According to r2SCAN+rVV10, Bi3In5Se12 (Ia-3d) has a volume of 28 Å³ per atom. At the hybrid DFT (HSE06) level, CaCu2S2 (P-3m1) shows a volume of 17 Å³ per atom. At the DFT (r2SCAN) level, Cu4FeS4 (I-42m) shows a volume of 17 Å³ per atom. According to r2SCAN+rVV10, InGa4Sb5 (R3m) has a volume of 30 Å³ per atom. At the DFT (r2SCAN) level, CePd2Sn2 (P21/m) shows a volume of 22 Å³ per atom. At the r2SCAN+U+rVV10 level, RbKMnCl4 (P21/m) shows a volume of 30 Å³ per atom. At the DFT (r2SCAN) level, Ca3FeRhO6 (R-3c) shows a volume of 12 Å³ per atom. Experimentally, Ca3FeRhO6 (R-3c) has a volume of 11.94 Å³/atom (diffraction). At the hybrid DFT (HSE06) level, double perovskite strontium aluminum tantalate (Fm-3m) shows a volume of 12 Å³ per atom. According to DFT (r2SCAN), YNi3ZnAl (P-62m) has a volume of 15 Å³ per atom. According to r2SCAN+rVV10, Be2GeSiP4 (I-4) has a volume of 17 Å³ per atom. At the DFT (r2SCAN) level, Gd2Pt2Cd (P4/mbm) shows a volume of 22 Å³ per atom. At the hybrid DFT (HSE06) level, Gd15LuCu16O48 (R3) shows a volume of 11 Å³ per atom.